At the DFT-PBEsol level, BaCaMg4P4 [P2/m] (+3% biaxial strain in the (100) plane) shows a cell volume per atom of 23.9 Å³/atom.
At the PBE+D3(BJ) level, monoclinic W3MoTe8 [Pm, monoclinic] (-1% [100] uniaxial strain) shows a cell volume per atom of 24.5 Å³/atom.
At the PET-OMat-S (machine-learned potential) level, 27R-carborundum shows a cell volume per atom of 10.5 Å³/atom. Experiment gives it a volume of 10.34 Å³/atom (27-layer polytype, diffraction).
At the DFT-PBEsol level, trigonal In2GaN3 [P3m1, trigonal] shows a cell volume per atom of 14.1 Å³/atom.
At the DFT-PBE level, Cd4SSeTe2 [P3m1] (+0.75% biaxial strain in the (0001) plane) shows a cell volume per atom of 31.9 Å³/atom.
At the DFT-PBE level, orthorhombic NaLiTa2O6 [Cmmm, orthorhombic] shows a cell volume per atom of 11.9 Å³/atom.
According to SevenNet-l3i5 (machine-learned potential), orthorhombic GeSnO4 [Pmn21, orthorhombic] has a cell volume per atom of 11.2 Å³/atom.
According to DFT-PBEsol, tetragonal Cs3BrI2 [P4/mmm, tetragonal] (+1% biaxial strain parallel to (001)) has a cell volume per atom of 44.0 Å³/atom.
At the DFT-PBEsol level, cubic spinel cadmium indium oxide (-1.5% biaxial strain parallel to (001)) shows a cell volume per atom of 13.7 Å³/atom. As measured, unstrained CdIn2O4 (Fd-3m) has a volume of 13.75 Å³/atom (diffraction).
At the PET-OMat-S (machine-learned potential) level, rhombohedral SnSi7 [R3, rhombohedral] shows a cell volume per atom of 19.9 Å³/atom.
According to PET-OMat-S (machine-learned potential), ferroelectric LiTaO3 [R3c] (-4.5% biaxial strain in the (0001) plane) has a cell volume per atom of 10.2 Å³/atom. In the lab, unstrained LiTaO3 (R3c) shows a volume of 10.56 Å³/atom (diffraction).
At the DFT-PBEsol level, MnFe2NiB2 [Cmm2] shows a cell volume per atom of 8.6 Å³/atom.